{"compound": "CaTi4CN4", "space_group": "R-3m", "method": "DFT-r2SCAN", "cell volume per atom [Å^3/atom]": 10.4}
{"compound": "orthorhombic distrontium silicide", "method": "DFT-HSE06", "computed Eg [eV]": 0.79}
{"compound": "AgHgSI", "space_group": "P212121", "method": "r2SCAN+rVV10", "heat of formation [eV/atom]": -0.26}
{"compound": "ε-Ag3Sn", "space_group": "Pmmn", "measured": "formation enthalpy = -18.8 kJ/mol, or -0.0486 eV per atom (extrapolated from measurements at 327 to 427 K, at 298 K, by electromotive force measurements)", "method": "DFT-r2SCAN", "heat of formation [eV/atom]": 0.02}
{"compound": "ZnInO(BO3)", "space_group": "C2/m", "method": "DFT-r2SCAN", "cell volume per atom [Å^3/atom]": 10.7}
{"compound": "KIr2Ge2", "space_group": "I4/mmm", "system": "wavelength: 633, thickness: 10", "method": "r2SCAN, from the optical spectrum", "free-carrier plasma frequency ωp [eV]": 4.03}
{"compound": "Ag4TeSeS6", "space_group": "Cm", "method": "DFT-PBEsol", "cell volume per atom [Å^3/atom]": 21.3}
{"compound": "K3InF6", "space_group": "R-3", "method": "DFT-r2SCAN", "total (electronic + ionic) dielectric constant": 6.5}
{"compound": "Na2MgSnS4", "space_group": "P2/m", "method": "r2SCAN+rVV10", "computed EP at the smallest direct gap [eV]": 0.54, "computed absorption onset relative to the band gap [eV]": 0.54}
{"compound": "RhAsS", "space_group": "Pmn21", "method": "DFT-r2SCAN", "Debye average elastic wave velocity (vm) [km s⁻¹]": 3.92, "fastest elastic wave speed in any crystal direction [km s⁻¹]": 7.02, "speed of the slowest acoustic mode in its slowest direction [km s⁻¹]": 2.81, "polycrystalline acoustic impedance [MRayl]": 43.1, "Cahill–Watson–Pohl κL,min at T = 300 K [W/m·K]": 0.98}
{"compound": "RbLiSn2Te3", "space_group": "R3m", "method": "DFT-r2SCAN", "electronic dielectric constant": 12.17}
{"compound": "KNaLi12S7", "space_group": "I4mm", "method": "r2SCAN+rVV10", "magnetization M [Bohr magnetons per atom]": 0.00}
{"compound": "ReNiRu2", "space_group": "Pmm2", "method": "DFT-r2SCAN", "magnetization M [Bohr magnetons per atom]": 0.00}
{"compound": "BiTaO4", "space_group": "P2/c", "method": "DFT-HSE06", "remark": "without LO-TO splitting", "maximum zone-center phonon frequency (no LO-TO splitting) [1/cm]": 772}
{"compound": "Ta2RePd2", "space_group": "I4/mmm", "method": "DFT-r2SCAN", "√⟨v_F²⟩ [10⁵ m/s]": 4.35}
{"compound": "YBi3O2S4", "space_group": "P4mm", "method": "r2SCAN+rVV10", "computed Eg [eV]": 0.82}